Calculated properties

According to PBEsol, HfNb2TiSi4 (space group R3m) has a density of states within about 0.4 eV of the Fermi energy of 0.547 states/eV per atom.
At the vdW-DF-cx level, Ti3Co3Ge2Si (space group P3) (remark: doubtful: the average over energy may be far from the value at the Fermi level itself, and can even change the other way) shows a density of states within about 0.4 eV of the Fermi energy of 0.741 states/eV per atom.
At the PBE+D3(BJ) level, Pt3Te5Se (space group R3) (remark: doubtful) shows a density of states within about 0.4 eV of the Fermi energy of 0.366 states/eV per atom.
At the PBE level, Bi substituting for Nb in a sheet of NbSSe (8.33% Bi) shows a density of states within about 0.4 eV of the Fermi energy of 0.564 states/eV per atom.
At the r²SCAN level, Pt12Pd2Au (space group C2/m) (remark: doubtful) shows a density of states within about 0.4 eV of the Fermi energy of 1.402 states/eV per atom.
According to r²SCAN, MgCdCu4 (space group I-4m2) has a density of states within about 0.4 eV of the Fermi energy of 0.368 states/eV per atom and a ΔE_mix vs. Fd-3m MgCu2 and Fd-3m CdCu2 of -18.51 meV atom⁻¹.
According to PBE, marcasite CrSb2 (remark: not the ground state) has a density of states within about 0.4 eV of the Fermi energy of 0.474 states/eV per atom, a degree of spin polarisation around EF of -8.20 % and a largest local spin magnetic moment μ_spin of 2.832 μ_B. Experiment gives it an ordered moment of 1.94 μB (marcasite, for Cr, neutron diffraction).
At the LDA level, Cu4AgAl (space group Pm) shows a density of states within about 0.4 eV of the Fermi energy of 0.303 states/eV per atom.
According to PBE, Hf replacing Ti (site 1 of 3) in Ti5Al2C3 MAX phase (1 in 20) has a density of states within about 0.4 eV of the Fermi energy of 0.337 states/eV per atom.
According to rSCAN, Mo substituting for Nb in Nb2CP (space group P63/mmc) (1 in 16) has a density of states within about 0.4 eV of the Fermi energy of 0.348 states/eV per atom.
At the PBE+D3(BJ) level, a neutral Ta vacancy in TaMoS2Se2 (space group P-6m2) (under -3% of biaxial strain in the (0001) plane (on the ordered crystal's own axes), 24-atom cell) shows a density of states within about 0.4 eV of the Fermi energy of 0.228 states/eV per atom.
At the PBE level, Ru replacing Mo in Nb2MoCN2 (space group P-6m2) (1 in 4) shows a density of states within about 0.4 eV of the Fermi energy of 0.392 states/eV per atom.
According to PBEsol, a neutral Bi vacancy in Sr4Bi3 (space group I-43d) (28-atom cell) (remark: doubtful) has a density of states within about 0.4 eV of the Fermi energy of 0.203 states/eV per atom.
According to rev-vdW-DF2, a neutral W vacancy (site 2 of 2) in W2MoReS8 (space group Pmm2) (24-atom cell) (remark: doubtful: the cells may differ in a second way, such as a distortion that only some of them made, so their differences needn't come from the stated change) has a density of states within about 0.4 eV of the Fermi energy of 0.501 states/eV per atom.
According to PBE, In3NAsSb (space group P3m1) has a density of states within about 0.4 eV of the Fermi energy of 0.191 states/eV per atom.
According to optB86b-vdW, Ta3CN2 (space group R32) has a density of states within about 0.4 eV of the Fermi energy of 0.436 states/eV per atom.